First-principles data

α-Si3N4 (P31c), +3% biaxial strain in the (11-20) plane by GGA-PBEsol -> atomic volume 10.9 A^3/atom [experiment: unstrained Si3N4 (P31c): volume = 10.49 Å³/atom (diffraction)]
O2RbRh (R-3m, #166) by LDA -> atomic volume 12.8 A^3/atom